{"compound": "(110) intermetallic Mn₂CoNi surface", "space_group": "#123", "system": "8.1 Å thick film", "method": "LDA", "density of states within about 0.2 eV of the Fermi level [states/eV per atom]": 1.223, "spin polarisation near the Fermi level [%]": 37.16, "largest spin moment on one atom [μB]": 3.303}
{"compound": "(010) intermetallic TiNbMo₂ surface", "space_group": "#44", "system": "4.5 Å thick film", "method": "PBE", "density of states within about 0.2 eV of the Fermi level [states/eV per atom]": 1.376}
{"compound": "ordered In₀.₅Al₀.₅Te", "system": "sheet", "method": "PBE", "theoretical band gap [eV]": 1.46}
{"compound": "indium copper oxide (InCu₃O₂)", "space_group": "#166", "system": "neutral In vacancy defect (VIn), 24-atom supercell, referenced to the pure elements", "method": "revPBE", "formation energy [eV]": 0.72}
{"compound": "intermetallic TaWMo₁₀", "space_group": "#139", "method": "optB88-vdW", "remark": "doubtful: it includes the strain energy of another functional's geometry", "energy of mixing from WMo5 and TaMo5 in the P4/mmm structure [meV/atom]": -3.054}
{"compound": "ZrPtGe2", "space_group": "Pmn21", "system": "(100) surface, 8.2 Å film", "method": "PW91", "work function [eV]": 3.96}
{"compound": "intermetallic CoPtNi", "space_group": "#156", "system": "neutral Ni vacancy defect (VNi), supercell of 27 atoms", "method": "r2SCAN", "density of states within about 0.4 eV of the Fermi level [states/eV per atom]": 0.949, "spin polarisation near the Fermi level [%]": -67.26, "net spin moment of the cell [μB]": 25.53, "largest spin moment on one atom [μB]": 2.069}
{"compound": "platinum germanide (PtGe₂)", "space_group": "#58", "system": "(010) facet, 6.2 Å thick film", "method": "PBEsol", "density of states within about 0.2 eV of the Fermi level [states/eV per atom]": 0.533}
{"compound": "ordered As₂Se₂.₅S₀.₅", "system": "sheet", "method": "LDA", "remark": "doubtful: it relaxed to a cell whose proportions differ from the given one's by over 8%", "ionization potential [eV]": 5.11}
{"compound": "In6 N5 P1", "space_group": "#156", "system": "In-site Sn (SnIn) (site 2 of 6), substitution level 1/24", "method": "r2SCAN", "density of states within about 0.4 eV of the Fermi level [states/eV per atom]": 0.072}
{"compound": "SnGe", "space_group": "F-43m", "method": "PBEsol", "remark": "doubtful", "density of states within about 0.2 eV of the Fermi level [states/eV per atom]": 0.045}
{"compound": "C1 Ge7", "space_group": "#156", "system": "neutral C vacancy defect (VC), supercell of 32 atoms", "method": "GFN1-xTB (tight binding)", "density of states within about 0.4 eV of the Fermi level [states/eV per atom]": 0.222}
{"compound": "ordered GeS₀.₅Se₀.₅", "space_group": "#26", "system": "sheet, 3 layers thick", "measured": "GeS0.5Se0.5 (alloy, Pnma): ionisation energy = 5.6 eV (XPS)", "method": "LDA", "remark": "doubtful", "ionization potential [eV]": 4.88}
{"compound": "titanium molybdenum nitride (TiMoN)", "space_group": "#109", "method": "PET-MAD-S 1.6 (machine-learned potential)", "volume [Å³/atom]": 12.1}
{"compound": "calcium magnesium fluoride (CaMg₃F₈)", "space_group": "#221", "method": "LDA", "remark": "doubtful: the cell and its end members may not have kept one structure", "energy of mixing from CaF2 and MgF2 in the Fm-3m structure [meV/atom]": 33.12}
{"compound": "tantalum niobium carbide (Ta₂NbC₃)", "space_group": "#139", "system": "(001) facet, 13.5 Å thick film", "method": "PET-MAD-S 1.6 (machine-learned potential)", "surface energy [J/m2]": 1.39}
{"compound": "ordered InSe₀.₇₅S₀.₂₅", "space_group": "#8", "system": "sheet, 1 monolayer", "method": "r²SCAN+D3(BJ)", "remark": "doubtful", "hole mass (harmonic mean over directions) [m_e]": 4.819}
{"compound": "ordered InSe₀.₅S₀.₅", "space_group": "#164", "system": "sheet, 1 monolayer", "method": "SevenNet-0+D3(BJ) (machine-learned potential)", "cleavage energy [J/m2]": 0.30}
{"compound": "C2 Nb4 P1 S1", "space_group": "#187", "method": "PET-OMAD-S (machine-learned potential)", "formation energy [eV/atom]": -0.91}
{"compound": "ordered Na₀.₅Li₀.₅Ta₀.₅Nb₀.₅O₃", "space_group": "#146", "system": "neutral Nb-on-Na antisite (NbNa), supercell of 40 atoms", "method": "r2SCAN", "net spin moment of the cell [μB]": 2, "largest spin moment on one atom [μB]": 0.875}
{"compound": "Hf1 O8 Si1 Zr2", "space_group": "#65", "method": "PBE", "lattice constant a [Å]": 6.687, "lattice constant b [Å]": 6.689, "lattice constant c [Å]": 6.259}
{"compound": "tin platinum sulfide (SnPtS₄)", "space_group": "#10", "system": "sheet, 2 layers thick", "method": "LDA", "theoretical band gap [eV]": 1.13}
{"compound": "TlGa3Ge4Te4", "space_group": "P1", "system": "neutral Ge interstitial, 24-atom cell", "method": "rVV10", "largest shift of a host atom [Å]": 0.334}
{"compound": "K2HfCl6", "space_group": "Fm-3m", "measured": "a = 10.036 Å (K2PtCl6 type)", "method": "PBE", "density [g/cm³]": 2.907, "mean distance to the nearest neighbour [Å]": 2.721, "lattice constant a [Å]": 10.24, "mean distance from K to its 12 nearest neighbours [Å]": 3.620}